DFT results

## In$_{2}$Al$_{3}$AsBi$_{4}$ (space group R3m)
r2SCAN+SOC results
volume: 32.7 Å³ per atom

## CaNiMnGe2 (space group I-4m2)
PET-OMat-S (machine-learned potential) results
volume: 17.2 Å³ per atom

## Rh$_{2}$ZnIn (space group P4/mmm), (110)-plane biaxial strain: +1%
mBEEF results
volume: 15.0 Å³ per atom

## HfZrO$_{4}$ (space group Cmmm), at 9 GPa
LDA results
volume: 11.9 Å³ per atom

## Sc$_{2}$Ru$_{3}$Pt (space group R$\bar{3}$m)
r2SCAN results
volume: 16.4 Å³ per atom

## CsCl-type CaPd (space group Pm$\bar{3}$m)
PET-OMAD-S (machine-learned potential) results
volume: 20.8 Å³ per atom

## Cd$_{2}$Be$_{2}$S$_{3}$Se (space group R3m), uniaxial strain ∥ [1$\bar{1}$00]: -1.5%
PBEsol results
volume: 19.7 Å³ per atom

## SnHgBe$_{2}$Te$_{4}$ (space group P3m1)
PBEsol results
volume: 28.7 Å³ per atom

## NiPd$_{3}$In$_{2}$ (space group P$\bar{3}$m1)
PBEsol results
volume: 15.6 Å³ per atom

## MoNb$_{2}$AlC$_{2}$ (space group P3m1)
PET-OMat-S (machine-learned potential) results
volume: 13.3 Å³ per atom

## MgZn$_{3}$Te$_{2}$SSe (space group Amm2)
LDA results
volume: 24.8 Å³ per atom

## PbSnAs$_{2}$ (space group I$\bar{4}$2d)
PBEsol results
volume: 28.3 Å³ per atom

## V$_{2}$NiPd$_{5}$ (space group I4/mmm)
r2SCAN+rVV10 results
remark: doubtful
volume: 13.9 Å³ per atom

## In$_{2}$GaAlP$_{4}$ (space group P3m1)
r2SCAN results
volume: 23.0 Å³ per atom

## ZrNb$_{3}$C$_{3}$ (space group R3m)
r2SCAN+SOC results
volume: 13.0 Å³ per atom

## Al$_{8}$As$_{3}$N$_{5}$ (space group I$\bar{4}$m2)
PBEsol results
volume: 14.2 Å³ per atom

## AlB2-type ZrB$_{2}$ (space group P6/mmm)
r2SCAN results
volume: 10.3 Å³ per atom
expt.: volume = 10.18 Å³/atom (diffraction)

## Sn$_{3}$SiGe$_{4}$ (space group P$\bar{4}$3m)
HSE06 results
volume: 26.7 Å³ per atom

## ScAlN2 (space group R-3m), at 2.5 GPa
PET-OMAD-S (machine-learned potential) results
volume: 9.6 Å³ per atom

## RuPt$_{4}$ (space group I4/m)
HSE06 results
volume: 14.7 Å³ per atom

## ZrNbSn$_{2}$Sb$_{2}$ (space group P4mm)
r2SCAN+SOC results
volume: 23.0 Å³ per atom

## GeNb$_{2}$SiSb$_{2}$ (space group P$\bar{4}$m2)
HSE06 results
volume: 18.4 Å³ per atom

## CoIn$_{4}$ (space group I4/mmm)
MACE-MPA-0 (machine-learned potential) results
volume: 23.5 Å³ per atom

## FrCsAt$_{2}$ (space group P4/mmm), (001)-plane biaxial strain: -1.6%
r2SCAN results
volume: 52.7 Å³ per atom

## anti-CdI2-type Ti$_{2}$O
N12 results
volume: 11.9 Å³ per atom

## Sc$_{3}$Ru$_{2}$Al (space group P4/mmm)
PBEsol results
volume: 17.0 Å³ per atom

## BaO (space group P4$_{2}$/mnm)
r2SCAN results
volume: 27.0 Å³ per atom

## rhombohedral KNbO3 (space group R3m), -2% biaxial strain in the (11-20) plane
AM05 results
volume: 12.9 Å³ per atom
expt.: unstrained KNbO3 (P4mm): volume = 12.98 Å³/atom (diffraction)

## cubic perovskite KZnF$_{3}$
LDA results
volume: 12.5 Å³ per atom
expt.: volume = 13.29 Å³/atom (diffraction)

## VFeB$_{2}$ (space group Amm2), at 10 GPa
PET-OMat-S (machine-learned potential) results
volume: 8.3 Å³ per atom

## Al<sub>3</sub>GaInN<sub>5</sub> (space group R3m)
LDA results
volume: 11.4 Å³ per atom

## NbMoSi (space group P$\bar{6}$2m)
BEEF-vdW results
volume: 15.5 Å³ per atom